At the vdW-DF-C09 level, MnCdSSe in P3m1, #156 (nonmagnetic calculation) shows a computed band-gap energy of 0.00 eV.

According to MACE-MPA-0+D3(BJ) (machine-learned potential), PtHfS4 in P2/m, #10 (+1.6% uniaxial deformation along [001], cell otherwise fixed) has a strain energy per atom of 1.601 meV atom⁻¹ and a uniaxial stress (tension positive) of 1.558 GPa.

According to LDA, Bi3SbTe6 in R3m, #160 (remark: doubtful: the gap is so narrow that the bands may be crossed or inverted) has a computed band-gap energy of 0.11 eV.

According to PBEsol, Li3Au3PAs in P3m1 has an E_form of -0.32 eV atom⁻¹.

At the r2SCAN level, HfWO5 in Pmm2 (remark: doubtful) shows a hole effective mass m_h* harmonically averaged over directions of 1.167 m_e.

According to PBEsol, VMnSb2 in P-3m1, #164 has a net magnetization of 1.06 Bohr magnetons per atom.

At the PBEsol level, Pb2NiWO6 (lead nickel tungstate) in Fm-3m, #225 (uniaxial strain ε = +1% along [001]) (remark: doubtful) shows a hole effective mass m_h* harmonically averaged over directions of 0.714 m_e.

At the PBEsol level, CaCu5-type Cu5La in P6/mmm, #191 shows a crystal density of 8.380 g/cm3, a mean NN distance of 2.571 Å, a lattice parameter a of 5.083 Å, a lattice constant c of 4.043 Å and an average distance from the Cu site to its first coordination shell of 2.513 Å. As measured, it has a = 5.18, c = 4.13 Å (D2d).

According to PBE, Au2AsPO8 in C2, #5 (+0.5% (001) biaxial strain) has a lattice parameter a of 7.918 Å, a lattice parameter b of 6.289 Å, a lattice constant c of 7.798 Å, a crystal density of 5.426 g/cm3, a mean NN distance of 1.706 Å and a shortest As–X distance (X in the first shell) of 1.732 Å.

At the PBEsol level, thiospinel Ni2FeS4 shows a volume of 14.1 Å³/atom. Measurements on it find a volume of 15.14 Å³/atom (diffraction).

At the GFN1-xTB (tight binding) level, ordered InP0.25As0.75 in P-43m, #215 (uniaxial strain ε = +1.6% along [111]) shows a lowest zone-center optical phonon frequency (negative if imaginary) of 21.04 cm-1.

According to SevenNet-l3i5 (machine-learned potential), RuCo in Pm-3m (remark: doubtful: the cell is unstable against strain in DFT) has a VRH shear modulus G of 62.59 GPa, a Hill-averaged Young's modulus of 173.9 GPa and a ν_VRH of 0.389.